PET-OMAD-S (machine-learned potential) run on AlZnPS [R3m, rhombohedral] (remark: without LO-TO splitting) finished: highest zone-center phonon frequency = 453 cm-1
DFT (LDA) run on CuIn [P6_3/mmc, hexagonal], at 20 GPa finished: lowest optical phonon at the zone centre (negative if imaginary) = 149.0 cm⁻¹
DFT-r2SCAN run on Ir7Nb [Fm-3m, cubic], on the lattice of ZrIr7 finished: electron-phonon coupling constant λ = 0.577, electrons' mean free path at 300 K = 5.820 nm
DFT-PBEsol run on BaB2TiO6 [R-3, rhombohedral], on the lattice of BaB2HfO6 finished: calculated smallest direct gap = 2.272 eV
AM05 run on In3CuBa [Pm-3m, cubic] finished: density of states within about 0.2 eV of the Fermi level = 0.670 states/eV per atom
r²SCAN+D3(BJ)-ATM run on Ca3Nb2O8 [C2/m] finished: mean electron effective mass = 1.81 m_e
r²SCAN+SOC run on ZnZr3 [P63/mmc] finished: volume = 20.6 Å³/atom
DFT-r2SCAN run on MgTiCuZn [F-43m] finished: density of states within about 0.2 eV of the Fermi level = 0.485 states/eV per atom, mean Fermi velocity = 4.657 10⁵ m/s
DFT-r2SCAN run on ordered ZnS0.5Se0.5 [P3m1, trigonal], at 2 GPa finished: lattice constant a = 3.866 Å, lattice constant c = 6.357 Å, density = 4.880 g/cm³, mean distance to the nearest neighbour = 2.343 Å, shortest distance from S to its first shell of neighbours = 2.313 Å, longest distance from S to its first shell of neighbours = 2.345 Å
DFT-r2SCAN run on Co2AgSn4 [R-3m] finished: density of states within about 0.2 eV of the Fermi level = 0.507 states/eV per atom
SevenNet-0 (machine-learned potential) run on CsBrF6 [R-3m] finished: volume = 21.6 Å³/atom; vs measured: CsBrF6 (R-3): volume = 17.48 Å³/atom (diffraction)
DFT-PBEsol run on ordered In0.75Al0.25As [P-43m, cubic] finished: volume = 26.7 Å³/atom
r²SCAN+D3(BJ) run on OsKCsO4 [I-4, tetragonal] (remark: without LO-TO splitting) finished: highest zone-center phonon frequency = 897 cm-1
PBEsol+DMFT run on vanadium tetraphosphide (VP4) [C2/c, monoclinic] finished: largest lasting moment of a d shell in the paramagnet = 0.615 μB, largest instantaneous moment of a d shell = 1.966 μB, mass enhancement of the quasiparticles = 1.622
DFT-r2SCAN run on MgScTiCSn [Pmmm, orthorhombic], +2.25% uniaxial strain along [010] finished: density of states within about 0.2 eV of the Fermi level = 0.563 states/eV per atom, energy relative to the unstrained cell = 4.617 meV/atom, uniaxial stress, positive in tension = 3.744 GPa
DFT-r2SCAN run on Al5InAs4P2 [P3m1, trigonal] finished: density = 3.688 g/cm³, mean distance to the nearest neighbour = 2.434 Å, lattice constant a = 4.008 Å, lattice constant c = 19.79 Å, mean distance from the P site to its 4 nearest neighbours = 2.444 Å